- monoclinic CuCdO2 [P21/c]: r2SCAN+U shear modulus 50 GPa, Young's modulus 136 GPa
- Cd2Sb2O7 [P21]: r²SCAN net moment 0.00 μB per atom
- orthorhombic sulfur dioxide (SO2) [Aea2]: r2SCAN+rVV10 bulk modulus 12 GPa
- rhombohedral Bi2VTe5 [R-3m]: r2SCAN+rVV10 volume 31.6 Å³ per atom
- monoclinic AuSbF2 [C2]: r2SCAN+rVV10 calculated band gap 0.00 eV
- hexagonal Th2Fe2In [P-6m2]: r²SCAN largest atomic moment 1.51 μB, magnetisation 0.00 T, size of the spin polarisation at Fermi level 0.00 %, lead of parallel spins over the best other order -5.1 meV per magnetic atom
- CuSi2N3 [Cmc21]: r²SCAN density 4.52 g/cm³, cohesive energy 5.46 eV/atom
- MgSc2ZrO6 [R3]: the RPA on formation and cohesion (on r2SCAN's orbitals) cohesive energy by the RPA 6.60 eV per atom
- cubic Ac2Si3O9 [I23]: r²SCAN density 6.80 g/cm³, energy above competing phases 234 meV/atom, cohesive energy 6.48 eV/atom
- orthorhombic tellurium dioxide (TeO2) [P212121], (102) surface plane: r2SCAN+rVV10 surface energy 0.60 J/m²
- rhombohedral molybdenum tribromide (MoBr3) [R-3c]: r2SCAN+U+rVV10 volume 26.8 Å³ per atom [experimental value: MoBr3 (Pmmn): volume 28.70 Å³/atom (298 K, diffraction)]
- ScMoN2 [R-3]: r²SCAN net moment 0.00 μB per atom
- cubic TiW3Mn4 [Im-3m]: r²SCAN density 12.96 g/cm³, energy above competing phases 157 meV/atom, cohesive energy 5.08 eV/atom, states at Fermi level 0.57 per eV per atom
- trigonal Ga7C [P-3m1]: r²SCAN energy of formation 0.22 eV per atom
- triclinic V4SiCO8 [P-1]: r2SCAN+U largest atomic moment 0.89 μB, magnetisation 0.14 T, lead of parallel spins over the best other order -53.6 meV per magnetic atom
- trigonal Ta6MnCo9Si2 [P-3m1]: r²SCAN energy of formation -0.30 eV per atom
- hexagonal yttrium monocarbide (YC) [P-6m2]: r2SCAN+rVV10 density 5.15 g/cm³, energy above competing phases 299 meV/atom, cohesive energy 6.20 eV/atom, states at Fermi level 0.50 per eV per atom
- monoclinic SrNbVO6 [C2]: r²SCAN energy of formation -2.96 eV per atom
- tetragonal Mn2NiGa [P4/nmm]: r²SCAN volume 13.2 Å³ per atom
- CaC2-II [C2/c]: r2SCAN+rVV10 energy of formation -0.14 eV per atom [experimental value: CaC2 (α): formation enthalpy -62.8 kJ/mol (298 K)]
- trigonal SrTi3O4 [P-3m1]: r2SCAN+U volume 14.7 Å³ per atom
- tetragonal FeRhAl2 [I4/mmm], (301) surface plane: r²SCAN work function 4.47 eV
- Nb4Si [R32], no spin: r²SCAN density 7.85 g/cm³, cohesive energy 6.43 eV/atom, states at Fermi level 0.882 per eV per atom [experimental value: Nb4Si (phase not stated): density 8.01 g/cm³ (pycnometric)]
- InSn2Sb [Pmmn], (201) surface: r2SCAN+rVV10 (remark: perhaps lowered by a distortion) surface energy 0.60 J/m²
- orthorhombic Ti3Mn2CuO [Imm2]: r²SCAN (remark: the magnetic order is undecided) net moment 0.25 μB per atom
- tetragonal Sc2TiAl [I4/mmm]: r²SCAN volume 20.1 Å³ per atom
- tetragonal Ca3ScAlSb4 [P41]: r²SCAN density 4.27 g/cm³, energy above competing phases 68 meV/atom, cohesive energy 3.65 eV/atom
- tetragonal Co5Si3 [I4/mcm], (001) surface plane: r²SCAN surface energy 1.76 J/m²
- orthorhombic LaGa3O6 [Cmc21]: r2SCAN+rVV10 density 5.69 g/cm³, cohesive energy 5.52 eV/atom
- rhombohedral silver orthovanadate (Ag3VO4) [R3c]: r²SCAN energy of formation -1.23 eV per atom
- Ca4PdO6 [R-3c]: HSE calculated band gap 3.60 eV
- monoclinic In4C3PH11F12 [Cm]: HSE calculated least direct gap 3.98 eV, calculated band gap with spin-orbit coupling 3.75 eV